DFT results

[LDA] MgZnS2 (Pnma), (010) surface, 5.5 Å film (remark: doubtful: it includes the strain energy of another functional's geometry): surface energy = 0.92 J m-2
[PBEsol+DMFT] FeRh4Si2 (iron rhodium silicide) (R-3m), Zn-for-Fe substitution, 1 out of 4: maximum long-time d-shell magnetic moment in the paramagnetic phase = 2.815 μB, largest instantaneous d-shell magnetic moment = 2.970 μB
[optB88-vdW] Ta3WMo2 (P4/mmm), (110) surface, 9.0 Å film: work function = 4.36 eV
[r2SCAN] ordered Ba0.5Sr0.5Ge (Pmc21), (010) surface, 18.8 Å thick film: work function = 2.53 eV
[MS-B86bl] BaAu2Si (barium gold silicide) (I41/amd), (110) surface, 5.6 Å thick film: work function = 3.54 eV
[r2SCAN] K2Ag2ZrS4 (potassium silver zirconium sulfide) (C2), neutral S-site vacancy, 36-site supercell, all Δμ = 0 relative to the elemental phases (remark: doubtful: it includes the strain energy of another functional's geometry): defect formation energy = 2.93 eV
[HSE06] Ge3Si6C (R3m), (11-20) surface, 3.7 Å film: ionization potential = 5.45 eV
[r2SCAN+SOC] Ba2HgSb2 (barium mercury antimonide) (Cmc21), (100) surface, 7.3 Å thick film (remark: doubtful: it includes the strain energy of another functional's geometry): surface energy = 0.57 J m-2
[CHGNet 0.3.0 (machine-learned potential)] Na3MoO3F3 (R3): cell volume per atom = 14.0 A^3/atom [experiment: volume 13.31 Å³/atom (diffraction)]
[PBEsol] BaAuO2 (barium gold oxide) (R-3m), (11-20) surface, 8.4 Å thick film: N(E) within ~0.2 eV of EF = 1.557 states/eV per atom
[r2SCAN] Ir-Sn compound IrSn2 (Fm-3m), Pd-for-Sn substitution, 1 out of 16: substitution energy = 0.55 eV
[r2SCAN] Ga2AlSb3 (gallium aluminum antimonide) (Pmm2), Mg-for-Ga substitution (site 2 of 3), Mg doping level: 6.25%: lattice parameter along the a axis = 4.346 Å, b = 13.09 Å, unit cell dimension c = 6.163 Å, average distance from the impurity site to the 4 nearest atoms = 2.751 Å, relative change in volume per atom = 0.545 %
[PBEsol] Cs2CrF6 (cesium chromium fluoride), thin film exposing the (110) face, t ≈ 13 Å, outermost F atoms replaced with Cl: work function = 6.25 eV
[r2SCAN+rVV10] W3MoSSe7 (Pm): calculated largest eigenvalue gap in the neighborhood of the Fermi level = 1.038 eV, calculated energy gap between occupied and unoccupied states = 1.038 eV
[r2SCAN+D3(BJ)] Zr2VSe6 (zirconium vanadium selenide) (R-3), two-dimensional crystal, 1-layer slab: average nearest-neighbor distance = 2.579 Å, z_max − z_min of the atomic positions = 3.117 Å, lattice parameter along the a axis = 6.364 Å
[r2SCAN] Ag2PO4 (Fddd) (remark: doubtful: it relaxed to a cell whose proportions differ from the given one's by over 8%): cell volume per atom = 12.9 A^3/atom
[HISS] Sc-Rh-Al compound Sc3Rh2Al (P4/mmm), (110) surface, 9.1 Å thick film: work function = 3.99 eV
[r2SCAN+SOC] Ti-Ag compound Ti2Ag (I4/mmm): N(E) within ~0.4 eV of EF = 0.734 states/eV per atom
[PBEsol] ZrIrP (zirconium iridium phosphide) (P-62m): cell volume per atom = 15.2 A^3/atom
[PET-OMat-S (machine-learned potential)] Au-Cu-Sn compound AuCu2Sn4 (R-3m): elastic stiffness c44 = 23.34 GPa, ν (Hill average) = 0.365, aggregate compressional wave velocity VP = 3.336 km s⁻¹, polycrystalline shear wave velocity = 1.536 km s⁻¹, Debye temperature from elastic constants = 184.0 K
[r2SCAN+rVV10] wolframite-type MgMoO4: cell volume per atom = 10.8 A^3/atom [experiment: MgMoO4 (C2/m): volume 13.23 Å³/atom (293 K, diffraction)]
[rev-vdW-DF2] In2AlPSb2 (P3m1), neutral In-site vacancy (site 2 of 4), 48-site supercell, all Δμ = 0 relative to the elemental phases (remark: doubtful: it includes the strain energy of another functional's geometry): defect formation energy = 1.72 eV
[HSE06] Mo-Ir compound MoIr2 (Pnma), (100) surface, 7.1 Å thick film: calculated E_gap = 0.00 eV
[r2SCAN] CaAgSb (calcium silver antimonide) (Pnma): lattice parameter along the a axis = 7.709 Å, b = 4.589 Å, unit cell dimension c = 8.469 Å, ρ = 5.979 g/cc, average nearest-neighbor distance = 2.971 Å, average distance from Sb to its 9 nearest neighbors = 3.083 Å [experiment: a = 7.71, b = 4.598, c = 8.38 Å (powder XRD, on the paper's own axes)]